Task: estimate the DFT-HSE06 result for Hf4IrAu (P4/mmm) (+2% uniaxial strain along [001]).
Answer: volume 19.8 Å³ per atom

Experiment gives MnRh (P4/mmm) a volume of 13.75 Å³/atom (diffraction).
Q: What does DFT (LDA) give for CuAu-type MnRh?
A: The volume is 12.9 Å³ per atom.

In the lab, CaWO4 (I41/a) shows a volume of 13.04 Å³/atom (298 K, diffraction).
Task: estimate the DFT-r2SCAN result for tetragonal CaWO4.
Answer: volume 13.1 Å³ per atom

Q: What does PET-MAD-S 1.6+D3(BJ) (machine-learned potential) give for trigonal MgLaCuP2 (P3m1) (under biaxial strain of -2.4% in the (11-20) plane)?
A: The volume is 19.6 Å³ per atom.

Task: estimate the DFT-HSE06 result for tetragonal Y3Au2In (P4/mmm) (under biaxial strain of +2% in the (100) plane).
Answer: volume 25.1 Å³ per atom

Experimentally, Ir3Li (Imm2) has a volume of 13.57 Å³/atom (diffraction).
Q: What does vdW-DF-cx give for tetragonal Ir3Li (P4/mmm)?
A: The volume is 13.8 Å³ per atom.

Task: estimate the OFR2 result for Ti2Mo (I4/mmm).
Answer: volume 16.2 Å³ per atom

As measured, unstrained AgAlO2 (P63/mmc) has a volume of 11.09 Å³/atom (diffraction).
Q: What does DFT-PBEsol give for delafossite AgAlO2 (R-3m) (-2.25% [1-100] uniaxial strain)?
A: The volume is 10.8 Å³ per atom.

Q: What does PET-OMat-S (machine-learned potential) give for tetragonal Sr3ZnIn2 (P4/mmm)?
A: The volume is 32.6 Å³ per atom.

Q: What does vdW-DF2 give for GeSi2C3 (Cm) (+1% biaxial strain in the (001) plane)?
A: The volume is 12.2 Å³ per atom.

Q: What does DFT-PBEsol give for trigonal Cd3SnS2Te2 (P3m1) (under 6 GPa pressure)?
A: The volume is 27.4 Å³ per atom.

Q: What does mBEEF give for PtLi2In (P4/mmm)?
A: The volume is 15.3 Å³ per atom.

Q: What does MACE-MPA-0 (machine-learned potential) give for tetragonal Cs2AgCl7 (I4/mmm) (+0.8% [001] uniaxial strain)?
A: The volume is 34.4 Å³ per atom.

Task: estimate the rMS-RPBEl result for tetragonal Ag4SnSb (P4/mmm).
Answer: volume 20.0 Å³ per atom

Task: estimate the AM05 result for WRu2Cu (Pmmm).
Answer: volume 13.5 Å³ per atom

Q: What does PET-OMAD-S (machine-learned potential) give for tetragonal HfTiO4 (I4_1/amd)?
A: The volume is 12.0 Å³ per atom.

Task: estimate the vdW-DF-cx result for NbRhPb (F-43m).
Answer: volume 20.3 Å³ per atom

Q: What does DFT-r2SCAN give for tetragonal BeCdO2 (I-42d) (under 6 GPa pressure)?
A: The volume is 10.0 Å³ per atom.

Task: estimate the SOGGA result for tetragonal CoPd3 (P4/mmm) (under biaxial strain of +1% in the (001) plane).
Answer: volume 13.6 Å³ per atom

Task: estimate the r²SCAN+D3(BJ) result for rhombohedral ScSb3SeTe5 (R3m).
Answer: volume 30.9 Å³ per atom

Q: What does r²SCAN+D3(BJ) give for monoclinic Al4S4TeSe (Cm)?
A: The volume is 22.6 Å³ per atom.

Task: estimate the SevenNet-0 (machine-learned potential) result for monoclinic Sr2LaNbO6 (C2/m).
Answer: volume 15.6 Å³ per atom

Task: estimate the PET-OMat-S (machine-learned potential) result for BaIr2Sb2 (I4/mmm).
Answer: volume 25.7 Å³ per atom

Task: estimate the DFT-PBEsol result for orthorhombic Ti2VCN2 (Imm2).
Answer: volume 9.2 Å³ per atom